Simulation summary

trigonal WSSe in P-3m1, +4.5% shear strain between [1-100] and [11-20]; PBE+D3(BJ); computed band gap 0.7 eV [experiment: WSSe (P3m1): optical gap 1.9 eV (film, 1 layer, 0 K, photoluminescence)]
cubic NiSe in F-43m; DFT-PBEsol; formation energy -0.2 eV/atom [experiment: NiSe (phase not stated): formation enthalpy -14.1 kcal/mol, or -0.306 eV/atom (298 K)]
tetragonal Ca4SbI5 in I4/mmm; HSE06@PBE; computed smallest direct gap 2.650 eV
orthorhombic FeSbO4 in F222, +0.8% biaxial strain in the (100) plane; CHGNet 0.3.0 (machine-learned potential); volume 13 Å³/atom
BN in P-6m2, -2.4% biaxial strain in the (0001) plane; GW (G0W0@PBE); computed band gap 6.1 eV [experiment: unstrained BN (P-6m2): optical gap 6.04 eV (deep-UV cryogenic micro-photoluminescence of the exciton)]
La2CoTiS6 in P4/mmm; DFT-PBEsol; computed band gap 0.0 eV
rhombohedral ScIn2GaO6 in R3; TPSS; hole mass (harmonic mean over directions) 2.048 m_e
orthorhombic ordered Sn0.5Ge0.5S in Pmc2_1; rev-vdW-DF2; lattice constant a 3.842 Å; lattice constant b 4.330 Å; lattice constant c 10.90 Å; density 4.679 g/cm³; mean distance to the nearest neighbour 2.500 Å